Sc2Pt (space group Pnma, #62) by DFT (PBE) → length of lattice vector a 6.618 Å, unit-cell edge length b 4.516 Å, unit cell dimension c 8.250 Å, volumetric mass density 7.678 g cm⁻³, mean distance to the closest neighbouring atom 2.700 Å, shortest interatomic distance 2.699 Å [measured: a = 6.592, b = 4.491, c = 8.206 Å (diffraction, on the paper's own axes)]